Computed values

When YInGa4Al2N8 in Pm, No. 6 (ε_[100] = +2.4%, uniaxial) is calculated with GLLB-SC, the reciprocal of the direction-averaged inverse hole effective mass is 0.954 mₑ. When NiMo in P4/mmm is calculated with DFT (PBE), the average DOS within approximately ±0.2 eV of the Fermi level is 1.098 states/eV per atom, the mean magnitude of the group velocity on the Fermi surface is 3.905 10⁵ m/s, the polycrystalline shear modulus in the Voigt-Reuss-Hill approximation is 90.26 GPa and the Hill Young's modulus EH is 240.2 GPa. When iron trigallide in P42/mnm, No. 136 (at the lattice parameters of OsGa3) is calculated with r2SCANh, the computed lowest direct band-gap energy E_dir is 1.382 eV. When Mg2CdZnO4 in P3m1, No. 156 (pressure: 6 GPa) is calculated with PBE+U (remark: doubtful), the static relative permittivity is 8. When GaAlBN3 in P3m1, No. 156 is calculated with DFT-LDA, the conduction-band effective mass is 0.40 mₑ. When Co4Al3Fe in P4/mmm, No. 123 (P4/mmm configuration, 33% heteroatomic pairs) is calculated with DFT-LDA, the average DOS within approximately ±0.4 eV of the Fermi level is 0.587 states/eV per atom, the spin polarization near the Fermi level is 0.13 % and the maximum atom-resolved spin moment is 2.737 Bohr magnetons. We ran PBE+U on ScVNbO6 in P-1, No. 2 and found that its lattice parameter a is 5.004 Å, its lattice constant b is 5.367 Å and its length of lattice vector c is 7.699 Å. When a 2D slab of mercury(II) iodide is calculated with DFT (PBE) (remark: doubtful), the reciprocal of the direction-averaged inverse hole effective mass is 0.927 mₑ. We ran DFT (r2SCAN) on YGa2 in P6/mmm (-3% uniaxial strain along [0001]) (remark: doubtful: two programs disagree under PBEsol) and found that its lattice parameter a is 4.188 Å, its shortest center-to-vertex distance in the Ga coordination polyhedron is 2.418 Å, its distance from gallium to the furthest atom in its first coordination sphere is 2.418 Å and its average transverse strain is 0.391 %. As measured, unstrained YGa2 (P6/mmm) has a = 4.217, c = 4.111 Å (diffraction). When SrCa6Cd in P4/mmm, No. 123 ((001) biaxial strain, ε = +1.6%) is calculated with PET-OMat-S (machine-learned potential) (remark: doubtful: it relaxed to a cell whose proportions differ from the given one's by over 8%), the average volume per atom is 40 Å³/atom. When Ta2WN3 in R32, No. 155 is calculated with rev-vdW-DF2, the average DOS within approximately ±0.2 eV of the Fermi level is 0.366 states/eV per atom. When Cd3B2Sn3C2 in P-6m2, No. 187 is calculated with revPBE (remark: doubtful), the average DOS within approximately ±0.2 eV of the Fermi level is 0.246 states/eV per atom. We ran revPBE on BeCd2HgS4 in Pm, No. 6 and found that its average volume per atom is 23 Å³/atom. We ran TPSS on ordered Hf0.25Ti0.75O2 in C2/m, No. 12 and found that its computed bandgap is 2.1 eV. We ran DFT (r2SCAN) on α-ditantalum carbide in P-3m1, No. 164 ((0001) biaxial strain, ε = +1.2%) and found that its computed bandgap is 0.0 eV. In the lab, unstrained Ta2C (P-3m1) shows a band gap of 0 eV (a metal, no gap). When In7AlSb7As in Pm, No. 6 is calculated with PET-OMat-S (machine-learned potential), the ΔHf is -0.1 eV atom⁻¹.